| formula | symmetry | method | remark | result | experimental value |
|---|---|---|---|---|---|
| CaMg2As2 | P-3m1, no. 164 | r²SCAN+rVV10 | - | net magnetic moment μ 0.00 Bohr magnetons per atom | - |
| tantalum dioxyfluoride | P-4m2, no. 115 | DFT-HSE06 | - | volume 14.8 Å3/atom | - |
| Tl4V2O7 | P-3m1 | DFT-r2SCAN | - | calculated direct band gap 2.71 eV | - |
| CaY2Ge | R-3m, no. 166 | DFT-r2SCAN | - | ω_max(Γ) without LO-TO splitting 189 1/cm; minimum optical vibrational frequency 55 1/cm; in-phase vibration frequency of Ca and its periodic replicas 75 1/cm | - |
| Sr3B2Se6 | R-3c, no. 167 | r²SCAN+rVV10 with independent particles and HSE06's gap, where absorption reaches 1 per μm | by direct transitions alone, 0.27 eV above the indirect gap | threshold energy hν for an absorption coefficient of 1 per micron 3.26 eV | - |
| PbBrCl | P4/nmm | r²SCAN+rVV10 | - | density 6.51 g/cm3; signed distance to the hull of all other phases (positive above) 43 meV per atom; E_coh per atom 3.20 eV atom⁻¹ | - |
| 3R-MoS2 | R3m | r²SCAN+D4 | - | smallest energy separation to the next band among states near the valence band maximum 2.19 eV; smallest principal effective mass of holes 0.72 mₑ; hole effective mass in the heaviest direction 0.87 mₑ; splitting between the top two valence bands at the VBM 2.37 eV; mean conduction-band effective mass parallel to the layers 0.50 mₑ | MoS2 (2H, P63/mmc): hole mass 0.8 m_e (in the basal plane, 20 K, ARPES) |
| phosphorus oxynitride | Pna2_1, no. 33 | DFT-HSE06 | without LO-TO splitting | highest-frequency Γ mode without LO–TO splitting 1436 1/cm | - |
| ZrMoTc2 | Fm-3m, no. 225 | DFT-r2SCAN | - | width of the hyperbolic energy window 0.00 eV; C*_ab 2; L* 85; CIE a* 2; CIE 1976 colour parameter b* 1; smallest principal plasma frequency ħω_p 4.10 eV | - |
| Ag2BaGeSe4 | I222, no. 23 | DFT-r2SCAN | - | electron density-of-states effective mass 0.455 mₑ; effective electron mass m_n* in the direction of lowest mass 0.386 mₑ; electron effective mass in the heaviest direction 0.551 mₑ; energy of the next band above the CBM at the same k-point, relative to the CBM 2.03 eV; DOS effective mass m_d* for holes 0.40 mₑ; smallest principal effective mass of holes 0.325 mₑ | - |
| Hf3AlC2 MAX phase | P63/mmc | r²SCAN, from the optical spectrum | - | free-carrier plasma frequency ω_p 3.70 eV | - |
| TlHg2RhF6 | P-1, no. 2 | DFT-r2SCAN | - | volume 16.7 Å3/atom | - |
| GaNH2 | P-3m1, no. 164 | r²SCAN+rVV10 | - | volume 10.6 Å3/atom | - |
| Sr3Bi2Te2S4 | R-3m, no. 166 | r²SCAN+rVV10 | - | density 5.45 g/cm3; signed distance to the hull of all other phases (positive above) 12 meV per atom; E_coh per atom 4.07 eV atom⁻¹ | - |
| NiRhH2 | R-3m, no. 166 | DFT-r2SCAN | - | E_form 0.04 eV atom⁻¹ | - |
| NbO2(ClO2) | P2_1, no. 4 | r²SCAN+rVV10 | - | minimum optical vibrational frequency 62 1/cm; max. Gamma-point phonon frequency (incl. LO/TO splitting) 923 1/cm; total hyperbolic bandwidth 603 1/cm; wavenumber of the lowest infrared-active vibration 92 1/cm | - |